[GGA-PBEsol] tetragonal Sr2NbTiO6 [#123]: volume = 12.4 Å3/atom
[PET-OMat-S (machine-learned potential)] orthorhombic NbV2In [#40], +1.5% biaxial strain parallel to (001): volume = 16.9 Å3/atom
[GGA-PBEsol] cubic LiAlMn4Se8 [#216] (remark: not the ground state): volume = 20.2 Å3/atom
[GGA-PBE] rhombohedral AgBiS2 [#166]: volume = 29.4 Å3/atom; vs experiment: AgBiS2 (P-3m1): volume 22.79 Å³/atom (diffraction)
[PET-MAD-S 1.6+D3(BJ) (machine-learned potential)] LuAl3O6 [R3], +1.6% uniaxial strain along [1-100]: volume = 9.5 Å3/atom
[r²SCAN] 4H-SiC [#186]: volume = 10.3 Å3/atom; vs experiment: SiC (R3m): volume 10.34 Å³/atom (diffraction)
[GGA-PBEsol] α-cristobalite GeO2 [P41212], -0.8% biaxial strain in the (110) plane: volume = 14.7 Å3/atom; vs experiment: unstrained GeO2 (P42/mnm): volume 9.26 Å³/atom (diffraction)
[DFT-LDA] PbSnSeTe [R3m], -2.4% biaxial strain in the (0001) plane: volume = 28.1 Å3/atom
[PET-OMAD-S (machine-learned potential)] NaSnP [P63mc], +3% biaxial strain in the (10-10) plane: volume = 26.2 Å3/atom
[r²SCAN] orthorhombic CSi7 [#25]: volume = 17.3 Å3/atom
[GGA-PBEsol] A15 V3Ga [Pm-3n]: volume = 13.3 Å3/atom
[GFN1-xTB (tight binding)] rutile TiO2 [#136], [001] axis strained uniaxially by -0.8%: volume = 9.2 Å3/atom; vs experiment: unstrained TiO2 (P42/mnm): volume 10.39 Å³/atom (diffraction)
[GGA-PBEsol] trigonal CuCd2ZnO4 [#156]: volume = 13.6 Å3/atom
[GGA-PBEsol] trigonal GaB3As2Sb2 [#156], [0001] axis strained uniaxially by -1.6%: volume = 17.7 Å3/atom
[GGA-PBEsol] orthorhombic LiCuVO4, -3% biaxial strain parallel to (010): volume = 9.7 Å3/atom; vs experiment: unstrained LiCuVO4 (Imma): volume 10.29 Å³/atom (diffraction)
[DFT-LDA] Zr2SiGe [Pmn21], -1% biaxial strain in the (001) plane: volume = 17.1 Å3/atom
[PET-MAD-S 1.6 (machine-learned potential)] rhombohedral Ti5W3C4 [#160]: volume = 12.7 Å3/atom
[optB88-vdW] trigonal Nb3W2Mo [#156], [11-20] axis strained uniaxially by +0.8%: volume = 17.1 Å3/atom
[GGA-PBEsol] alpha-Pt2Si: volume = 15.4 Å3/atom; vs experiment: volume 15.49 Å³/atom (diffraction)
[GGA-PBE] trigonal GaAl2Sb2As [#156]: volume = 27.9 Å3/atom
[MACE-MPA-0 (machine-learned potential)] In4Al4As7Sb [Pm]: volume = 27.0 Å3/atom
[GGA-PBEsol] TiNb2Mo3Co7 [R3m]: volume = 12.6 Å3/atom
[GGA-PBEsol] vacancy-ordered double perovskite Cs2PtI6: volume = 39.9 Å3/atom; vs experiment: volume 38.59 Å³/atom (diffraction)
[SevenNet-0+D3(BJ) (machine-learned potential)] α-BaSnP2O8: volume = 14.3 Å3/atom; vs experiment: volume 14.13 Å³/atom (293 K, diffraction)
[GGA-PBE] trigonal ordered Hg0.25Zn0.75S [#156], -1.5% biaxial strain parallel to (0001): volume = 21.3 Å3/atom
[PET-OMAD-S (machine-learned potential)] trigonal Ti3Nb3Al2C4 [#164], +2% biaxial strain parallel to (0001): volume = 13.2 Å3/atom
[PET-MAD-S 1.6 (machine-learned potential)] tetragonal Hf2PtNiGe2 [#115], +1% biaxial strain parallel to (001): volume = 18.0 Å3/atom
[GGA-PBEsol] LiPd4CuAl2 [R-3m]: volume = 13.3 Å3/atom
[MACE-MPA-0 (machine-learned potential)] BaCO3 [R3m]: volume = 16.1 Å3/atom; vs experiment: BaCO3 (Pnma): volume 15.23 Å³/atom (298 K, diffraction)
[MACE-MPA-0 (machine-learned potential)] tetragonal ordered Zr0.75Ti0.25O2 [#121], -1.5% biaxial strain parallel to (001): volume = 11.3 Å3/atom
[r²SCAN] trigonal In2GaP2As [#156]: volume = 24.7 Å3/atom
[r²SCAN] wurtzite GaN [P63mc]: volume = 11.4 Å3/atom; vs experiment: volume 11.52 Å³/atom (diffraction)